Simulation summary

crystal	space group	system	expt.	theory	result
VTaNbC3	I4mm	-	-	DFT-PBEsol	second-order elastic constant C33 648.1 GPa; second-order elastic constant C44 174.3 GPa; intraband plasma frequency ω_p (isotropic average) 5.726 eV; ω_p (basal plane) 6.571 eV; intraband plasma energy for polarisation parallel to the c axis 3.462 eV; (ρλ)_avg over directions 8.844 10⁻¹⁶ Ω m²
Ni3Ti2S2	R-3m	-	-	DFT-PBEsol	second-order elastic constant C33 287.2 GPa; second-order elastic constant C44 67.70 GPa; Poisson's ratio (Voigt–Reuss–Hill average) 0.322; polycrystalline longitudinal elastic wave velocity v_l 6.128 km s⁻¹; transverse elastic wave velocity in the polycrystal 3.141 km s⁻¹; θ_D from elastic constants 445.2 K
ordered Sn0.5Ge0.5Se2	I-4	-	-	DFT-PBEsol	second-order elastic constant C33 32.70 GPa; second-order elastic constant C44 17.09 GPa; Poisson's ratio (Voigt–Reuss–Hill average) 0.254; polycrystalline longitudinal elastic wave velocity v_l 2.382 km s⁻¹; transverse elastic wave velocity in the polycrystal 1.368 km s⁻¹; θ_D from elastic constants 148.0 K
TaVN	P4/nmm	-	-	DFT-PBEsol	second-order elastic constant C33 495.6 GPa; second-order elastic constant C44 130.9 GPa; intraband plasma frequency ω_p (isotropic average) 5.045 eV; ω_p (basal plane) 5.764 eV; intraband plasma energy for polarisation parallel to the c axis 3.146 eV; (ρλ)_avg over directions 11.21 10⁻¹⁶ Ω m²
ScAlN2	R3m	-	-	DFT-PBEsol	second-order elastic constant C33 332.3 GPa; second-order elastic constant C44 31.55 GPa; Poisson's ratio (Voigt–Reuss–Hill average) 0.348; polycrystalline longitudinal elastic wave velocity v_l 8.474 km s⁻¹; transverse elastic wave velocity in the polycrystal 4.096 km s⁻¹; θ_D from elastic constants 593.3 K
Cs2HgO2	I4/mmm	-	-	DFT-PBEsol	second-order elastic constant C33 58.95 GPa; second-order elastic constant C44 7.99 GPa; Poisson's ratio (Voigt–Reuss–Hill average) 0.327; polycrystalline longitudinal elastic wave velocity v_l 2.513 km s⁻¹; transverse elastic wave velocity in the polycrystal 1.274 km s⁻¹; θ_D from elastic constants 140.4 K
CuAu-type In0.5Ga0.5P	-	-	-	DFT-PBEsol	second-order elastic constant C33 113.2 GPa; second-order elastic constant C44 52.25 GPa; Poisson's ratio (Voigt–Reuss–Hill average) 0.270; hardness (Vickers, empirical estimate) 6.108 GPa; polycrystalline longitudinal elastic wave velocity v_l 5.331 km s⁻¹; transverse elastic wave velocity in the polycrystal 2.991 km s⁻¹
WSiAs	P4/nmm	-	-	DFT-PBEsol	second-order elastic constant C33 313.9 GPa; second-order elastic constant C44 99.73 GPa; Poisson's ratio (Voigt–Reuss–Hill average) 0.302; polycrystalline longitudinal elastic wave velocity v_l 5.365 km s⁻¹; transverse elastic wave velocity in the polycrystal 2.860 km s⁻¹; θ_D from elastic constants 383.8 K
Sr2NH	R-3m	-	-	DFT-PBEsol	second-order elastic constant C33 63.71 GPa; second-order elastic constant C44 25.41 GPa; Poisson's ratio (Voigt–Reuss–Hill average) 0.212; polycrystalline longitudinal elastic wave velocity v_l 4.593 km s⁻¹; transverse elastic wave velocity in the polycrystal 2.776 km s⁻¹; θ_D from elastic constants 340.8 K
delafossite CuGaO2	-	under 5 GPa	-	DFT-PBEsol	second-order elastic constant C33 547.7 GPa; second-order elastic constant C44 26.45 GPa; Poisson's ratio (Voigt–Reuss–Hill average) 0.352; polycrystalline longitudinal elastic wave velocity v_l 6.475 km s⁻¹; transverse elastic wave velocity in the polycrystal 3.092 km s⁻¹; θ_D from elastic constants 471.0 K
Ti2ZrC3	I4/mmm	-	-	DFT-PBEsol	second-order elastic constant C33 527.7 GPa; second-order elastic constant C44 159.5 GPa; Poisson's ratio (Voigt–Reuss–Hill average) 0.213; polycrystalline longitudinal elastic wave velocity v_l 9.241 km s⁻¹; transverse elastic wave velocity in the polycrystal 5.583 km s⁻¹; θ_D from elastic constants 827.4 K
berndtite (SnS2)	P-3m1	under 0.5 GPa	SnS2 (2H (also labelled 1T), trigonal berndtite, P-3m1) at ambient pressure: C33 39 GPa (single crystal, 295 K, rho*v_L^2 from time-domain Brillouin scattering velocity)	PBE+D3(BJ)	second-order elastic constant C33 37.26 GPa; second-order elastic constant C44 13.43 GPa; Poisson's ratio (Voigt–Reuss–Hill average) 0.244
Zn2SeTe	R3m	-	-	DFT-PBEsol	second-order elastic constant C33 104.5 GPa; second-order elastic constant C44 22.38 GPa; Poisson's ratio (Voigt–Reuss–Hill average) 0.302; polycrystalline longitudinal elastic wave velocity v_l 4.039 km s⁻¹; transverse elastic wave velocity in the polycrystal 2.150 km s⁻¹; θ_D from elastic constants 244.1 K
HfRuPtSi2	I-4m2	-	-	DFT-r2SCAN	second-order elastic constant C33 380.1 GPa; second-order elastic constant C44 76.14 GPa; intraband plasma frequency ω_p (isotropic average) 5.039 eV; ω_p (basal plane) 4.408 eV; intraband plasma energy for polarisation parallel to the c axis 6.109 eV; (ρλ)_avg over directions 13.46 10⁻¹⁶ Ω m²
ordered Sn0.5Ge0.5O2	I-4m2	-	-	DFT-PBEsol	second-order elastic constant C33 229.2 GPa; second-order elastic constant C44 56.54 GPa; Poisson's ratio (Voigt–Reuss–Hill average) 0.330; polycrystalline longitudinal elastic wave velocity v_l 6.535 km s⁻¹; transverse elastic wave velocity in the polycrystal 3.290 km s⁻¹; θ_D from elastic constants 477.6 K
AlCl3	R-3c	-	-	DFT-PBEsol	second-order elastic constant C33 109.3 GPa; second-order elastic constant C44 42.20 GPa; polycrystalline longitudinal elastic wave velocity v_l 5.622 km s⁻¹; transverse elastic wave velocity in the polycrystal 3.523 km s⁻¹; θ_D from elastic constants 425.9 K